First-principles data

At the N12 level, Pb6SnO8 (Fm-3m) shows an E_f of -1.1 eV per atom.
According to r2SCAN, NaNbS₃ (No. 38) has an E_f of -1.1 eV per atom.
At the LDA level, Sr₄N₂HCl (No. 166) (remark: doubtful: it includes the strain energy of another functional's geometry) shows an E_f of -1.3 eV per atom.
At the LDA level, NbAuGa (No. 187) shows an E_f of -0.3 eV per atom.
At the PET-OMat-S (machine-learned potential) level, TiCo₂Ge (No. 221) shows an E_f of -0.4 eV per atom. In experiments on TiCo2Ge (Fm-3m), the formation enthalpy is -0.6146 eV/atom (powder, 298 K, high-temperature direct synthesis calorimetry).
At the SCAN+rVV10 level, In2HgTe2 (P21/m) (remark: doubtful: it includes the strain energy of another functional's geometry) shows an E_f of -0.2 eV per atom.
At the PBEsol level, Sc₂TaCo (No. 44) shows an E_f of -0.1 eV per atom.
At the r2SCAN level, Al₇As₃Sb₄ (No. 160) shows an E_f of -0.4 eV per atom.
At the MACE-MPA-0 (machine-learned potential) level, LaPd₆As (No. 123) shows an E_f of -0.5 eV per atom.
According to PBEsol, AuAg2Te2 (C2/m) has an E_f of 0.0 eV per atom.
According to rVV10, ZrTeBrI (No. 160) has an E_f of -0.7 eV per atom.
According to PBEsol, TiMoHfO9 (P4mm) has an E_f of -1.8 eV per atom.